Simulation summary

CoCu5Al4 in P3m1 by r2SCAN → volume 13 Å³/atom
Ba2PbBi2 in Cmc21 by r2SCAN → mean electron effective mass 0.44 m_e
Pb3SnSe4 in I4/mmm by MACE-MPA-0 (machine-learned potential) → volume 30 Å³/atom
Cr3NbHf2N6 in P3m1, at 2.5 GPa by rMGGAC (remark: doubtful) → net magnetic moment 0.2 μB/atom
Bi4Sb3Se in Pm by HSE06 (remark: doubtful: it relaxed to a cell whose proportions differ from the given one's by over 8%) → density of states within about 0.2 eV of the Fermi level 0.344 states/eV per atom
NbAu2Co in P4/mmm by LDA → density of states within about 0.2 eV of the Fermi level 1.502 states/eV per atom, mean Fermi velocity 2.018 10⁵ m/s, spin polarisation near the Fermi level 20.15 %, largest spin moment on one atom 0.831 μB
Pd5CuCd4 in P4/mmm, +3% uniaxial strain along [110] by PET-OMAD-S (machine-learned potential) → energy relative to the unstrained cell 4.000 meV/atom, uniaxial stress, positive in tension 2.590 GPa
ordered Hf0.75Ti0.25RhAs in Pm by r2SCAN (remark: doubtful: the average over energy may be far from the value at the Fermi level itself, and can even change the other way) → density of states within about 0.4 eV of the Fermi level 0.270 states/eV per atom
stannite-type Cu2ZnSiTe4, +1.6% biaxial strain in the (001) plane by optB88-vdW → volume 28 Å³/atom
Ba3ZnAs2O in P4/mmm by PBE0 → calculated smallest direct gap 1.839 eV, median energy of the optical transitions 5.679 eV
PdNiSn4 in P4/mmm, +1.5% uniaxial strain along [001] by SOGGA → density of states within about 0.2 eV of the Fermi level 0.401 states/eV per atom, energy relative to the unstrained cell 1.501 meV/atom, uniaxial stress, positive in tension 1.608 GPa
Li2ReCl6 in P-31m by HSE06 (remark: not the ground state) → net magnetic moment 0.3 μB/atom
ordered Pt3Te0.5Se3.5 in Cm by OFR2 → density of states within about 0.4 eV of the Fermi level 0.342 states/eV per atom
LiCaLuF6 in P3 by r2SCAN → volume 11 Å³/atom
La2GaO2 in I4/mmm by LDA → density of states within about 0.2 eV of the Fermi level 0.921 states/eV per atom
Co2Ag3Ni3 in Amm2 by PBEsol → calculated band gap 0.0 eV
V2Se3SH2 in Pm by rev-vdW-DF2 → volume 15 Å³/atom
Cs2PbHfSe4 in P2/m by LDA → volume 30 Å³/atom
D019 Ni3In by r2SCAN+rVV10 → density of states within about 0.2 eV of the Fermi level 0.840 states/eV per atom, spin polarisation near the Fermi level -61.52 %, largest spin moment on one atom 0.325 μB
GaSb2Se in C2/m, started as C2/m by PBEsol (remark: doubtful: the gap is so narrow that the bands may be crossed or inverted) → calculated band gap 0.1 eV
zinc indium sulfide, sheet by r2SCAN (remark: doubtful: the smearing may have much effect on the result) → mean in-plane Young's modulus of the sheet 103.2 N/m
K2CaCl4 in I4/mmm by PET-MAD-S 1.6+D3(BJ) (machine-learned potential) → lowest optical phonon at the zone centre (negative if imaginary) -38.03 cm⁻¹
C2H12Ga2N2 in P21/c, +2.25% shear strain between [001] and [010] by rVV10 → calculated smallest direct gap 4.584 eV
Zn4InAlO7 in P63/mmc, -2.4% uniaxial strain along [1-100] by MACE-MPA-0 (machine-learned potential) → volume 12 Å³/atom
ordered YGa2Sc0.5Al0.5N4 in Amm2, -1% uniaxial strain along [001] by r2SCAN → onset of strong absorption (10 per μm) 3.508 eV, reflectance at 589 nm 20.36 %, refractive index at 589 nm 2.645, extinction coefficient at 589 nm 0.000, refractive index at 193 nm 2.310, extinction coefficient at 193 nm 1.752
BaSrLaFeO6 in F-43m by TM (remark: not the ground state) → formation energy -2.5 eV/atom
CrCu7 in Fm-3m by HSE06 → formation energy 0.1 eV/atom
cubic perovskite lithium tantalate by r2SCAN → Poisson's ratio (Hill average) 0.275, longitudinal speed of sound in a polycrystal 7.520 km/s, transverse speed of sound in a polycrystal 4.190 km/s, elastic Debye temperature 604.4 K; vs experimental value: LiTaO3 (R3c): longitudinal speed of sound = 6.19 km/s (acoustic velocity for backward Brillouin scattering), Debye temperature = 504 K (from elastic constants, tantalum-rich crystal); LiTaO3 (trigonal, R3c): Poisson's ratio = 0.207 (298 K, Hill average of single-crystal elastic constants), transverse speed of sound = 3.514 km/s (298 K, Hill average of measured adiabatic single-crystal elastic constants)
Sb5B2P5As2 in Imm2, on the lattice of In5B2P5As2 by BLYP → density of states within about 0.4 eV of the Fermi level 0.409 states/eV per atom
CS14 in R-3m, at 1.5 GPa by HSE06+D3 → volume 24 Å³/atom; vs experimental value: CS14 (R-3m) at ambient pressure: volume = 25.30 Å³/atom (diffraction)
TiSn3S7Se in R3m, -2% uniaxial strain along [0001] by HSE06 → calculated band gap 1.2 eV
La2PdPtGe2N2 in P-4m2, -1.6% uniaxial strain along [110] by PET-OMat-S (machine-learned potential) → energy relative to the unstrained cell 1.823 meV/atom, uniaxial stress, positive in tension -2.192 GPa